Calculated properties

r2SCAN run on chromium nitride CrN (I4/mmm), +2% (110) biaxial strain finished: unit-cell parameter a = 2.968 Å, lattice parameter c = 4.226 Å, D_calc = 5.888 g/cm³, mean nearest-neighbour (NN) spacing = 2.072 Å, d_min(N–first shell) = 2.072 Å, largest N–ligand distance in the first coordination shell = 2.126 Å; vs experimental value: unstrained CrN (NaCl type, Fm-3m): density 6.1 g/cm³ (X-ray density, X-ray powder diffraction)
r2SCAN run on β-PbO2 (P42/mnm) finished: unit-cell parameter a = 4.994 Å, lattice parameter c = 3.412 Å, D_calc = 9.335 g/cm³, mean nearest-neighbour (NN) spacing = 2.170 Å, d_min(O–first shell) = 2.170 Å, largest O–ligand distance in the first coordination shell = 2.183 Å; vs experimental value: a = 4.931, c = 3.367 Å (plattnerite), density 9.64 g/cm³ (plattnerite)
r2SCAN run on BaPbNCl (Pmm2), at 3 gigapascals finished: unit-cell parameter a = 3.708 Å, unit cell dimension b = 5.581 Å, lattice parameter c = 4.911 Å, D_calc = 6.437 g/cm³, mean nearest-neighbour (NN) spacing = 2.575 Å, d_min(Pb–first shell) = 2.302 Å
r2SCAN run on zirconium titanium oxide ZrTi3O8 (Cm) finished: unit-cell parameter a = 12.52 Å, unit cell dimension b = 3.809 Å, lattice parameter c = 6.681 Å, D_calc = 3.958 g/cm³, mean nearest-neighbour (NN) spacing = 1.883 Å, interaxial angle β in the conventional cell = 107.1 °
r2SCAN run on molybdenum arsenide Mo2As3 (C2/m) finished: unit-cell parameter a = 13.39 Å, unit cell dimension b = 3.278 Å, lattice parameter c = 9.658 Å, D_calc = 7.940 g/cm³, mean nearest-neighbour (NN) spacing = 2.508 Å, interaxial angle β in the conventional cell = 124.7 °; vs experimental value: b = 3.235, c = 9.643 Å (quoted from ICSD 43184, on the paper's own axes)
PBEsol run on lanthanum bismuth indium oxide LaBiIn2O6 (Pmn21), +0.5% (010) biaxial strain finished: unit-cell parameter a = 8.205 Å, unit cell dimension b = 5.973 Å, lattice parameter c = 5.658 Å, D_calc = 8.066 g/cm³, mean nearest-neighbour (NN) spacing = 2.191 Å, d_min(O–first shell) = 2.151 Å
rev-vdW-DF2 run on CrAs2Se6 (R3) finished: unit-cell parameter a = 6.359 Å, lattice parameter c = 19.92 Å, D_calc = 4.825 g/cm³, mean nearest-neighbour (NN) spacing = 2.415 Å, d_min(As–first shell) = 2.399 Å, largest As–ligand distance in the first coordination shell = 2.433 Å
PBEsol run on Ti6Fe2Co3Ir (I4mm), -3% biaxial strain in the (110) plane finished: unit-cell parameter a = 4.200 Å, lattice parameter c = 17.30 Å, D_calc = 8.372 g/cm³, mean nearest-neighbour (NN) spacing = 2.532 Å, d_min(Ir–first shell) = 2.579 Å, largest Ir–ligand distance in the first coordination shell = 2.593 Å
HSE06+D3 run on Te2O2SeS (Pm), -1% (001) biaxial strain finished: unit-cell parameter a = 4.371 Å, unit cell dimension b = 3.556 Å, lattice parameter c = 7.850 Å, D_calc = 5.462 g/cm³, mean nearest-neighbour (NN) spacing = 2.121 Å, d_min(S–first shell) = 2.480 Å
r2SCAN run on SnMoO4 (I41md) finished: unit-cell parameter a = 6.648 Å, lattice parameter c = 6.423 Å, D_calc = 6.521 g/cm³, mean nearest-neighbour (NN) spacing = 2.025 Å
HSE06+D3 run on Pb4H6Cl10Si4 (P-1), at 1.5 gigapascals finished: unit-cell parameter a = 6.457 Å, unit cell dimension b = 9.398 Å, lattice parameter c = 9.657 Å, D_calc = 3.909 g/cm³, mean nearest-neighbour (NN) spacing = 1.923 Å, d_min(Pb–first shell) = 1.747 Å
r2SCAN run on CaInSb (P63/mmc), at 2 GPa finished: unit-cell parameter a = 5.238 Å, lattice parameter c = 6.918 Å, D_calc = 5.589 g/cm³, mean nearest-neighbour (NN) spacing = 3.169 Å, avg. NN distance at the Sb site (3 neighbors) = 3.024 Å
HSE06 run on Cs-In compound CsIn3 (I-4m2), -1% strain applied along the [001] axis finished: unit-cell parameter a = 7.174 Å, lattice parameter c = 16.78 Å, D_calc = 5.508 g/cm³, mean nearest-neighbour (NN) spacing = 3.179 Å, d_min(Cs–first shell) = 3.986 Å, largest Cs–ligand distance in the first coordination shell = 4.652 Å; vs experimental value: unstrained CsIn3 (I-4m2): a = 7.047, c = 16.803 Å (diffraction)
r2SCAN run on Mg4TiSnO8 (P-1), -1.5% biaxial strain in the (001) plane finished: unit-cell parameter a = 5.610 Å, unit cell dimension b = 5.914 Å, lattice parameter c = 6.054 Å, D_calc = 3.913 g/cm³, mean nearest-neighbour (NN) spacing = 1.943 Å, d_min(O–first shell) = 1.932 Å
r2SCAN+rVV10 run on Hf2ZrS4Te2 (P-3m1) finished: unit-cell parameter a = 3.743 Å, lattice parameter c = 18.64 Å, D_calc = 6.107 g/cm³, mean nearest-neighbour (NN) spacing = 2.624 Å
r2SCAN run on strontium bismuth oxide Sr3BiO6 (R-3), -1% strain applied along the [0001] axis finished: unit-cell parameter a = 6.234 Å, lattice parameter c = 14.65 Å, D_calc = 5.735 g/cm³, mean nearest-neighbour (NN) spacing = 2.213 Å, d_min(Bi–first shell) = 2.100 Å, largest Bi–ligand distance in the first coordination shell = 2.100 Å